Task: estimate the DD-PBE0 result for Ca₂PtO₄ (#65) (P = 12 GPa).
Answer: theoretical minimum direct energy gap 4.035 eV

Q: What does MACE-MPA-0 (machine-learned potential) give for BaCa5O6 (C2/m)?
A: The atomic volume is 15 Å³/atom.

Q: What does OFR2 give for VPd₇ (#139)?
A: The DOS near EF (about ±0.2 eV) is 0.973 states/eV per atom.

Q: What does EAM (force field) give for WPd₇ (#139)?
A: The bulk modulus B0 is 174 GPa.

Q: What does MACE-MPA-0 (machine-learned potential) give for Sr2Sn (Pnma)?
A: The atomic volume is 38 Å³/atom.
Experimentally, it has a volume of 37.95 Å³/atom (diffraction).

Q: What does GGA-PBEsol give for Cu3Au-type PtCu₃?
A: The atomic volume is 12 Å³/atom.

Task: estimate the r2SCANh result for AuInS2 (P42/m) (+0.5% biaxial strain in the (001) plane).
Answer: theoretical minimum direct energy gap 4.119 eV

Q: What does MACE-MPA-0 (machine-learned potential) give for Co₃Cu₂Pd₂Ni (#115)?
A: The G_VRH is 69.09 GPa, the Young's modulus E in the Hill approximation is 180.7 GPa, the C11 is 210.4 GPa, the C12 is 141.4 GPa, the C13 is 124.2 GPa and the C33 is 209.2 GPa.

Q: What does GGA-PBEsol give for ZnInAsSe (R3m) (+1.5% biaxial strain in the (0001) plane)?
A: The median optical transition energy E_med is 3.272 eV, the strain energy per atom is 3.858 meV atom⁻¹ and the half-trace of the in-plane stress tensor (compression negative) is 1.653 GPa.

Task: estimate the BEEF-vdW result for Pb₂OSe (#129) (remark: doubtful).
Answer: hole eff. mass (directional harmonic avg.) 0.470 m0

Q: What does PET-OMat-S (machine-learned potential) give for MnFe₂SiGe (#51)?
A: The energy relative to the P2/m ordering is 7.599 meV atom⁻¹.

Task: estimate the GGA-PBEsol result for RuSbP (Pmn21).
Answer: heat of formation -0.4 eV atom⁻¹

Task: estimate the r2SCAN meta-GGA result for Sr2AlNbO6 (Fm-3m).
Answer: G_VRH 117.5 GPa, Young's modulus E in the Hill approximation 291.0 GPa, C11 321.9 GPa, C12 117.6 GPa and C44 129.0 GPa

Task: estimate the MS1 result for Cr₄AlN₃ (#194) (remark: doubtful: it includes the strain energy of another functional's geometry).
Answer: heat of formation -0.4 eV atom⁻¹

Q: What does DFT-LDA give for Zr4C2PSe (P-6m2)?
A: The DOS near EF (about ±0.2 eV) is 0.380 states/eV per atom.

Task: estimate the HSE06 hybrid DFT result for Zr₂CoAs₂ (#194).
Answer: atomic volume 17 Å³/atom

Task: estimate the r2SCAN meta-GGA result for FeBi₂PbO₆ (#146) (R3-type order, 100% pairs of dissimilar atoms).
Answer: a 5.864 Å, cell length c 14.62 Å, mass per unit volume 8.890 g/cc and mean nearest-neighbour distance 2.109 Å

Q: What does r2SCAN meta-GGA give for YLuAl₂O₆ (#164) (+1% uniaxial deformation along [11̄00])?
A: The atomic volume is 12 Å³/atom.

Q: What does rev-vdW-DF2 give for AsGaO₃ (#99)?
A: The theoretical minimum direct energy gap is 2.025 eV.

Task: estimate the DFT-LDA result for CuAuAl₂Se₄ (#82) (P = 2 GPa).
Answer: theoretical VBM–CBM gap 0.5 eV

Task: estimate the GFN1-xTB (tight binding) result for Cu7Ag (P-6m2) (+1.5% biaxial strain in the (10-10) plane).
Answer: strain energy per atom 1.687 meV atom⁻¹ and half-trace of the in-plane stress tensor (compression negative) 1.308 GPa

Task: estimate the WC result for Zr₃TiIn₂C₂ (#156).
Answer: DOS near EF (about ±0.2 eV) 0.296 states/eV per atom

Task: estimate the HSE06 hybrid DFT result for Fe3CoPtNi7 (Pmmm) (+1% biaxial strain in the (001) plane, other dimensions held).
Answer: theoretical VBM–CBM gap 0.0 eV

Q: What does SevenNet-0 (machine-learned potential) give for YTaO4 (P-4m2)?
A: The heat of formation is -3.1 eV atom⁻¹.
In the lab, YTaO4 (M' monoclinic, P2/c) shows a formation enthalpy of -2067 kJ/mol (powder, 298 K, oxide melt solution calorimetry with literature oxide enthalpies).